According to HSE06, a neutral As monovacancy in HfAsI (P3m1) (biaxially strained by -1% in the (0001) plane (ordered-cell indices), supercell of 27 atoms) has a theoretical largest Eg near the Fermi energy of 0.659 eV, a theoretical HOMO-LUMO gap of 0.229 eV and a max. atomic spin moment ms of 0.081 μ_B.
According to HSE03, Pb substituting for Bi (site 1 of 2) in a sheet of Bi2InSbTe6 (1 in 4) (remark: doubtful) has a theoretical largest Eg near the Fermi energy of 0.568 eV, a net μ_spin per cell of 0.499 μ_B and a max. atomic spin moment ms of 0.053 μ_B.
At the PBE+D3(BJ) level, a neutral Se monovacancy (site 7 of 7) in W4Se7Te (Pm) (24-atom host supercell) shows a theoretical largest Eg near the Fermi energy of 0.420 eV and a theoretical HOMO-LUMO gap of 0.420 eV.
According to PBE0, Mg2ZnO3 (P-3m1) (+3% in-plane biaxial strain, (0001)-oriented (pseudocubic {111})) has a theoretical largest Eg near the Fermi energy of 5.372 eV and a theoretical HOMO-LUMO gap of 5.372 eV.
At the rev-vdW-DF2 level, WMo3SSe7 (P3m1) shows a theoretical largest Eg near the Fermi energy of 0.690 eV and a theoretical HOMO-LUMO gap of 0.690 eV.
According to LAK, sillimanite (Al2SiO5) has a theoretical largest Eg near the Fermi energy of 6.144 eV and a theoretical HOMO-LUMO gap of 6.144 eV. In the lab, it shows a band gap of 9.1 eV (single crystal, XPS valence edge plus core-level electron energy loss onset).
According to PBEsol+D3, B3N2P (R32) has a theoretical largest Eg near the Fermi energy of 1.624 eV and a theoretical HOMO-LUMO gap of 1.624 eV.
At the HSE06 level, a neutral native Br interstitial in Li4Cl3Br (C2/m) (+3% biaxial strain in the (001) plane (cubic {311}), 32-atom supercell) shows a theoretical largest Eg near the Fermi energy of 4.312 eV, a theoretical HOMO-LUMO gap of 1.863 eV, a net μ_spin per cell of 1 μ_B and a max. atomic spin moment ms of 0.402 μ_B.